First-principles data

Calculations on ZrMo2N3 (space group P4/nmm) with HISS yield a calculated energy band gap of 0.00 eV.
With PET-OMat-S (machine-learned potential), we obtain for SrRh3Sn2 (space group P6mm) a heat of formation of -0.55 eV per atom.
With r2SCAN, we obtain for MgBeZn2Te4 (space group R3m) (-2.4% (10-10) biaxial strain, out-of-plane dimension fixed) a strain energy Es of 12.36 meV atom⁻¹ and a half-trace of the in-plane stress tensor (compression negative) of -3.071 GPa.
Calculations on Ba2ZnO3 (space group Immm) (keeping the Sr2ZnO3 lattice) with PBEsol yield a calculated energy band gap of 0.24 eV.
Calculations on GaAl6P4As3 (space group R3m) ((11-20) plane strained biaxially by +1%) with PBEsol yield a strain perpendicular to the (11-20) plane of -0.604 %.
Calculations on BaAuCuZn (space group R3m) with SevenNet-l3i5 (machine-learned potential) yield a stiffness matrix element C44 of 7.81 GPa, a Poisson's ratio (Hill) of 0.364, a longitudinal sound velocity vl (polycrystalline) of 2.954 km s⁻¹, a shear sound speed (polycrystalline) of 1.364 km s⁻¹ and an elastic-constant Debye temperature TD of 156.5 K.
Calculations on Al2AsSb (space group Pmm2) with HSE06 yield a calculated minimum direct energy gap of 1.244 eV.
With r2SCAN, we obtain for MgCdZnS3 (space group Cm) a mean electronic dielectric constant ε∞ of 4.814 and a static refractive index n(0) averaged over directions of 2.194.
With r2SCAN, we obtain for MoP (space group P-6m2) a B0 of 230 GPa. In the lab, MoP (P-6m2) shows a bulk modulus of 213 GPa (WC-type hexagonal, powder, 300 K, high-pressure synchrotron XRD).
Calculations on HfAg5 (space group P4/mmm) with PBEsol yield an electron-phonon resistivity at 300 K of 17.5 μΩ-cm.
Calculations on PdPtAgGa (space group I4/mmm) ((001) plane strained biaxially by -2%) with vdW-DF-cx yield a DOS near EF (about ±0.2 eV) of 0.245 states/eV per atom.
With MACE-MPA-0 (machine-learned potential), we obtain for RuCu8 (space group I4/mmm) a stiffness matrix element C44 of 88.75 GPa, a Poisson's ratio (Hill) of 0.339, a longitudinal sound velocity vl (polycrystalline) of 4.847 km s⁻¹, a shear sound speed (polycrystalline) of 2.394 km s⁻¹ and an elastic-constant Debye temperature TD of 346.6 K.
With LDA, we obtain for Co2Ir2Ni (space group Cm) (remark: doubtful: it includes the strain energy of another functional's geometry) an E_mix (ref. Ir4Ni and Co4Ni, both I4/m) of 17.64 meV atom⁻¹.
Calculations on SrAl2S2Se2 (space group Cccm) with HSE12 yield a calculated minimum direct energy gap of 4.737 eV.
With MACE-MPA-0 (machine-learned potential), we obtain for Mn5Co (space group P-62m) a heat of formation of -0.05 eV per atom.
Calculations on HfV2N (space group P4/nmm) with PBEsol yield a DOS near EF (about ±0.2 eV) of 0.809 states/eV per atom.
With r2SCAN, we obtain for Ag5Sn (space group R32) ((10-10) plane strained biaxially by +3.6%) a volume of 18.9 Å³ per atom.
With PBEsol on HSE06 bands + spin-orbit coupling, we obtain for Ga2AlP2Sb (space group I-4m2) a directionally averaged electron mobility at 300 K of 2025 cm² V⁻¹ s⁻¹, an in-plane (basal) electron mobility at 300 K of 2140 cm² V⁻¹ s⁻¹, an electron mobility along the c axis at 300 K of 1794 cm² V⁻¹ s⁻¹, a one-third of the trace of the hole mobility tensor at 300 K of 836.2 cm² V⁻¹ s⁻¹, a μh (⊥ c, 300 K) of 1014 cm² V⁻¹ s⁻¹ and a c-axis μp at 300 K of 480.6 cm² V⁻¹ s⁻¹.
With HLE17, we obtain for MgAt2 (space group P42/nmc) a calculated minimum direct energy gap of 3.254 eV.
Calculations on Sn2SiC (space group P3m1) with HSE06 yield a calculated energy band gap of 0.00 eV.
Calculations on MgSc2Ti (space group Cmmm) with PBEsol (remark: doubtful: it relaxed to a cell whose proportions differ from the given one's by over 8%) yield a DOS near EF (about ±0.4 eV) of 1.146 states/eV per atom and a maximum phonon frequency at Γ (simulation cell) of 259.1 1/cm.
With r²SCAN+D3(BJ), we obtain for Hf2PtSe6 (space group R-3) (remark: without LO-TO splitting) a highest phonon wavenumber at q = 0 (without LO–TO splitting) of 225 1/cm.
Calculations on cubic BaSnO3 (space group Pm-3m) with PBEsol (remark: doubtful) yield a mean electronic dielectric constant ε∞ of 4.960 and a static refractive index n(0) averaged over directions of 2.227. Experimentally, it has an electronic permittivity of 3.3 (single crystal, 298 K, flux-grown) and a refractive index of 2.2 (cubic perovskite, single crystal, at 400 nm).
Calculations on ilmenite nickel titanium oxide (space group R-3) (-1.5% axial strain in the [0001] direction) with PBEsol (remark: not the ground state) yield a magnetization M of 0.40 μB per atom. Experiment gives unstrained NiTiO3 (R-3) a saturation moment per atom of 0.446 μB (in a saturating field, 1.5 K, pulsed-field magnetisation).
With MS1, we obtain for MnIr3 (space group P4/mmm) (remark: not the ground state) a calculated energy band gap of 0.00 eV.
Calculations on RhPt5 (space group C2/m) (+3.6% axial strain in the [100] direction) with HSEsol yield a DOS near EF (about ±0.2 eV) of 1.193 states/eV per atom, a strain energy Es of 6.062 meV atom⁻¹ and a σ_uniaxial (tensile > 0) of 3.672 GPa.
Calculations on SrCaSc4O8 (space group F-43m) (+2.25% biaxial strain in the (110) plane, other dimensions held) with r²SCANh yield a calculated energy band gap of 5.05 eV.
Calculations on chalcopyrite CuBS2 with PET-OMAD-S (machine-learned potential) yield a stiffness matrix element C44 of 79.33 GPa, a maximum phonon frequency at Γ (simulation cell) of 651.2 1/cm, a Poisson's ratio (Hill) of 0.278, a longitudinal sound velocity vl (polycrystalline) of 7.027 km s⁻¹, a shear sound speed (polycrystalline) of 3.898 km s⁻¹ and an elastic-constant Debye temperature TD of 539.5 K.
Calculations on Sn2GePb7 (space group R3m) with PBEsol yield a density of 7.717 g/cm^3, a mean distance to the closest neighbouring atom of 2.879 Å, a unit-cell parameter a of 4.739 Å, a c lattice constant of 58.43 Å and a mean distance between the lead site and the 4 closest atoms of 2.924 Å.
Calculations on CuHgInTe2S (space group P1) with r2SCAN yield a density of 6.424 g/cm^3, a mean distance to the closest neighbouring atom of 2.480 Å, a unit-cell parameter a of 7.493 Å, a cell length b of 7.505 Å, a c lattice constant of 7.514 Å and a mean nearest-neighbour (NN) distance of tellurium for a coordination number of 4 of 2.733 Å.
Calculations on Ca2HfS4 (space group I4/mmm) with r2SCAN (remark: doubtful) yield an electron effective mass of 0.25 m0.
With SevenNet-0 (machine-learned potential), we obtain for RuRh4Ga5 (space group P4/mmm) (keeping the RuRh4Al5 lattice) (remark: without LO-TO splitting) a highest phonon wavenumber at q = 0 (without LO–TO splitting) of 238 1/cm.